First-principles data

PBEsol run on Co2B (I4/mcm) finished: DOS within ~0.2 eV of E_F = 1.040 states/eV per atom, spin polarization near E_F = -51.81 %, maximum atom-resolved spin moment = 1.052 μ_B; vs experiment: ordered moment 0.76 μB (tetragonal I4/mcm, for Co, magnetization)
vdW-DF-C09 run on A-type lutetium(III) oxide (No. 164) finished: calculated energy band gap = 3.80 eV; vs experiment: Lu2O3 (Ia-3): band gap 5.79 eV (optical spectra)
PBE run on zinc silicon nitride (No. 166), (11-20)-oriented surface, film thickness 7.1 Å finished: ionisation energy = 4.57 eV
PBE+D3(BJ) run on HfSnS3Se (No. 156), substitutional chlorine on the sulfur site (site 2 of 3), 1 out of 12 finished: substitution energy = -0.03 eV
MACE-MPA-0 (machine-learned potential) run on hafnium titanate (No. 12) finished: E_form = -3.45 eV per atom; vs experiment: HfTiO4 (orthorhombic alpha-PbO2 type, disordered, Pbcn): formation enthalpy -2034 kJ/mol (powder, 298 K, oxide-melt solution calorimetry with tabulated oxide enthalpies)
PBEsol run on CoNi4 (No. 12), (001)-oriented surface, film thickness 5.2 Å finished: mean nearest-neighbour distance = 2.380 angstrom, slab thickness between the outermost nuclei = 3.982 angstrom, smallest interatomic separation = 2.367 angstrom
CHGNet 0.3.0 (machine-learned potential) run on baddeleyite (zirconium oxide), (010)-oriented surface, film thickness 10.5 Å finished: surface energy σ = 1.58 J m-2; vs experiment: ZrO2 (monoclinic, P21/c): mean surface energy 1.9 J/m² (surface enthalpy, derived from calorimetric data)
rSCAN run on trigonal tellurium, (0001)-oriented surface, film thickness 17.9 Å (remark: doubtful: it includes the strain energy of another functional's geometry) finished: surface energy σ = 0.48 J m-2
PBEsol run on CuPt-ordered In2PAs (No. 160), substitutional magnesium on the indium site (next to 1 As and 3 P), 1 out of 14 finished: cell parameter a = 4.215 angstrom, lattice constant c = 20.75 angstrom, mean distance between the dopant and its 4 nearest neighbours = 2.555 angstrom, change in average atomic volume = -0.777 %
PBEsol run on CoNiGeSi (No. 26), (010)-oriented surface, film thickness 11.6 Å finished: DOS within ~0.2 eV of E_F = 0.358 states/eV per atom
HSE06 run on InBAlAs3 (No. 44), (100)-oriented surface, film thickness 3.8 Å finished: conduction band minimum below the vacuum level = 3.56 eV
PBE run on HfSiC2 (No. 156), (11-20)-oriented surface, film thickness 6.6 Å finished: mean nearest-neighbour distance = 1.944 angstrom, slab thickness between the outermost nuclei = 5.415 angstrom, smallest interatomic separation = 1.798 angstrom